Task: estimate the DFT-r2SCAN result for H6InGaN2F6 (Cm, no. 8) (under biaxial strain of +2% in the (001) plane).
Answer: cell parameter a 9.925 angstrom, lattice parameter b 5.807 angstrom, c-axis lattice parameter 5.603 angstrom, density 3.421 g/cm3, nearest-neighbor distance averaged over all atoms 1.471 angstrom and shortest H nearest-neighbour distance 1.021 angstrom

Q: What does DFT-r2SCAN give for Sc3Sb2Te (P6_3/mmc, no. 194)?
A: The cell parameter a is 4.174 angstrom, the c-axis lattice parameter is 20.39 angstrom, the density is 5.462 g/cm3 and the nearest-neighbor distance averaged over all atoms is 2.916 angstrom.

Task: estimate the r2SCAN+rVV10 result for AlGa5N5As (P3m1, no. 156).
Answer: cell parameter a 3.282 angstrom, c-axis lattice parameter 16.48 angstrom, density 5.622 g/cm3, nearest-neighbor distance averaged over all atoms 1.974 angstrom, shortest Al nearest-neighbour distance 1.869 angstrom and first-shell Al bond distance (max.) 1.869 angstrom

Task: estimate the DFT-r2SCAN result for Cu2GaAlO4 (P-3m1, no. 164) (under biaxial strain of +0.8% in the (0001) plane).
Answer: cell parameter a 2.931 angstrom, c-axis lattice parameter 11.37 angstrom, density 5.650 g/cm3, nearest-neighbor distance averaged over all atoms 1.884 angstrom, shortest Ga nearest-neighbour distance 1.979 angstrom and first-shell Ga bond distance (max.) 1.979 angstrom

Q: What does DFT-PBEsol give for UCuGe (P-6m2, no. 187)?
A: The cell parameter a is 4.087 angstrom, the c-axis lattice parameter is 3.788 angstrom, the density is 11.34 g/cm3 and the nearest-neighbor distance averaged over all atoms is 2.582 angstrom.

When C12H36Br2P4Tc (I-42m) at ambient pressure is measured, a = 9.477, c = 12.123 Å (150 K, X-ray diffraction).
Task: estimate the rVV10 result for C12H36Br2P4Tc (I-42m, no. 121) (under 3 GPa).
Answer: cell parameter a 9.005 angstrom, c-axis lattice parameter 11.34 angstrom, density 2.030 g/cm3, nearest-neighbor distance averaged over all atoms 1.226 angstrom, shortest H nearest-neighbour distance 1.090 angstrom and first-shell H bond distance (max.) 1.099 angstrom

Experimentally, YRuO3 (Pnma) has a = 5.825, b = 7.554, c = 5.209 Å (300 K, synchrotron X-ray powder refinement, on the paper's own axes).
Q: What does DFT-r2SCAN give for perovskite YRuO3?
A: The cell parameter a is 5.856 angstrom, the lattice parameter b is 7.553 angstrom, the c-axis lattice parameter is 5.180 angstrom, the density is 6.899 g/cm3 and the nearest-neighbor distance averaged over all atoms is 2.082 angstrom.

Task: estimate the r2SCAN+D3(BJ) result for TaMo2S3Se3 (Cm, no. 8) (under biaxial strain of +1% in the (001) plane).
Answer: cell parameter a 12.75 angstrom, lattice parameter b 3.334 angstrom, c-axis lattice parameter 9.798 angstrom, density 6.547 g/cm3, nearest-neighbor distance averaged over all atoms 2.462 angstrom and shortest Ta nearest-neighbour distance 2.435 angstrom

Task: estimate the DFT-r2SCAN result for Sc2TiO (P63/mmc).
Answer: cell parameter a 3.129 angstrom, c-axis lattice parameter 15.13 angstrom, density 3.980 g/cm3, nearest-neighbor distance averaged over all atoms 2.450 angstrom, shortest O nearest-neighbour distance 2.256 angstrom and first-shell O bond distance (max.) 2.256 angstrom

Q: What does DFT-r2SCAN give for Ba2TiSnS6 (P4mm, no. 99)?
A: The cell parameter a is 6.714 angstrom, the c-axis lattice parameter is 5.728 angstrom, the density is 4.075 g/cm3, the nearest-neighbor distance averaged over all atoms is 2.522 angstrom, the shortest Ti nearest-neighbour distance is 2.195 angstrom and the first-shell Ti bond distance (max.) is 2.425 angstrom.

Task: estimate the DFT-r2SCAN result for GeSi6C (Amm2) (-1.5% uniaxial strain along [001]).
Answer: cell parameter a 3.682 angstrom, lattice parameter b 7.428 angstrom, c-axis lattice parameter 10.27 angstrom, density 2.992 g/cm3, nearest-neighbor distance averaged over all atoms 2.142 angstrom and shortest Ge nearest-neighbour distance 2.290 angstrom

Q: What does DFT-r2SCAN give for HfTaTi2O8 (C2/m, no. 12) (under biaxial strain of +4.5% in the (001) plane)?
A: The cell parameter a is 9.841 angstrom, the lattice parameter b is 6.449 angstrom, the c-axis lattice parameter is 4.447 angstrom, the density is 6.864 g/cm3, the nearest-neighbor distance averaged over all atoms is 2.023 angstrom and the shortest O nearest-neighbour distance is 2.014 angstrom.